Calculated properties

Bi<sub>2</sub>Mo<sub>3</sub>O<sub>12</sub> (dibismuth trimolybdenum dodecaoxide) (P2<sub>1</sub>/c, No. 14) / revTPSS / cell volume per atom 14.1 Å³/atom; vs observed: volume = 13.99 Å³/atom (diffraction)
La5Si3 (I4/mcm) / optB86b-vdW / cell volume per atom 27.2 Å³/atom; vs observed: volume = 28.05 Å³/atom (diffraction)
Ba2HgS5 (Pnma) / r²SCANh / cell volume per atom 28.1 Å³/atom; vs observed: volume = 27.67 Å³/atom (293 K, diffraction)
KZn4(BO3)3 (P2/c) / r²SCANh / cell volume per atom 12.6 Å³/atom; vs observed: volume = 12.70 Å³/atom (diffraction)
Rh<sub>2</sub>SnTi (I4/mmm, No. 139) / B3LYP / cell volume per atom 16.0 Å³/atom
Na<sub>2</sub>B<sub>8</sub>O<sub>13</sub> (sodium octaborate) (P2<sub>1</sub>/c, No. 14) / r²SCAN+rVV10 / cell volume per atom 10.1 Å³/atom; vs observed: volume = 10.70 Å³/atom (diffraction)
Th3Si2 (P4/mbm) / r²SCAN+rVV10 / cell volume per atom 25.4 Å³/atom; vs observed: volume = 25.50 Å³/atom (diffraction)
Cs<sub>2</sub>NaBiCl<sub>6</sub> (caesium sodium bismuth chloride) (Fm-3m, No. 225) / r²SCAN / cell volume per atom 32.1 Å³/atom; vs observed: volume = 31.87 Å³/atom (298 K, diffraction)